PET-OMAD-S (machine-learned potential) gives the palladium silver sulfide Pd3Ag2S [P4_132] a lowest optical-branch frequency at the BZ center (negative for an imaginary mode) of 52.88 cm⁻¹.
r²SCAN gives NaGeP [P63mc] a cell volume per atom of 21.6 Å^3/atom.
GGA-PBEsol gives AlB2-type chromium diboride a density of states within about 0.4 eV of the Fermi energy of 0.753 states/eV per atom, a spin polarization ratio near the Fermi energy of 43.64 % and a highest spin moment of any atom of 0.595 μB. As measured, it has an ordered moment of 0.5 μB (for Cr, in a cycloidal order, by neutron scattering, on a very thin sample).
r²SCAN gives Cs substituting for Ba in BaSi2 [P6/mmm] (4.17% Cs) an a-axis lattice constant of 4.110 Å, a lattice parameter c of 5.163 Å, a mean distance between the dopant and its 12 nearest neighbours of 3.595 Å and a volume change per atom of 0.526 %.
r2SCAN+D3(BJ) predicts that Bi substituting for Sr in Sr2AsI [R-3m] (1 in 14) has a calculated widest DOS gap near the Fermi level EF of 1.266 eV and a calculated ε(lowest unoccupied) − ε(highest occupied) of 0.251 eV.
GGA-PBEsol gives a neutral Si vacancy in Ba3Cu3Si2 [R-3m] (32-atom cell, from the pure elements) a formation energy of 2.11 eV.
vdW-DF2 gives a neutral Te vacancy (site 2 of 2) in WMoS2SeTe [P3m1] (36-atom cell, from the pure elements) (remark: doubtful: it includes the strain energy of another functional's geometry) a formation energy of -0.46 eV.
HISS predicts that the (010) surface of Ga2V2O7 [C2/m] (12.8 Å film) has a highest spin moment of any atom of 0.820 μB.